Simulation summary

compound; space group; case; theory; average volume per atom [A^3/atom]; lab value
Be2 Mg1 N2; P-3m1; -; PET-OMAD-S (machine-learned potential); 8; volume = 7.70 Å³/atom (diffraction)
K1 Na1 O6 Ta2; Fm-3m; (001) plane strained biaxially by -3%; DFT (PBEsol); 12; -
Mg1 Si1 Zn1; F-43m; -; HSE06 hybrid DFT; 18; -
C2 Cl1 F1 La2 P4; Pm; -; PET-MAD-S 1.6 (machine-learned potential); 22; -
Ge1 Ni1 Zr1; Pnma; -; r2SCAN meta-GGA; 16; -
Ba2 Co1 N1 Zn1; P4/mmm; -; r2SCAN meta-GGA; 24; -
CsCl-type AuMg; -; (001) plane strained biaxially by +2.25%; r²SCAN+SOC; 18; unstrained AuMg (Pm-3m): volume = 17.31 Å³/atom (diffraction)
Cu1 Ru1 Zr4; P4/mmm; -; revTPSS; 19; -
Sn2Bi2Te5; Cm; -; DFT (PBEsol); 34; -
Ti6PdCu; Pm-3; -; optPBE-vdW; 16; -
Ag3 Sc2 Zr1; P4/mmm; -; r2SCAN meta-GGA; 20; -
cubic CaSiO3 perovskite; Pm-3m; +1% [001] uniaxial strain; r2SCAN meta-GGA; 9; unstrained CaSiO3 (P-1): volume = 13.36 Å³/atom (diffraction)